First-principles data

According to LAK, Sr2Bi2O5 (Pnma) has a lattice constant a of 14.622 Å, a lattice constant b of 6.247 Å and a lattice constant c of 7.729 Å. In the lab, it shows a = 14.293, b = 6.172, c = 7.651 Å (XRD, on the paper's own axes).

According to PBE+U, wolframite-type MnMoO4 (P2/c) has a lattice constant a of 4.884 Å, a lattice constant b of 5.884 Å, a lattice constant c of 5.003 Å and a cell angle β of 90.52 degrees.

At the r2SCAN+D4 level, hcp Ho shows a lattice constant a of 3.567 Å and a lattice constant c of 5.704 Å. When it is measured, a = 3.58, c = 5.62 Å (293 K).

According to HSE06+D3, Li3NiCoMnO6 (C2) has a lattice constant a of 4.901 Å, a lattice constant b of 8.467 Å, a lattice constant c of 4.930 Å and a cell angle β of 109.49 degrees.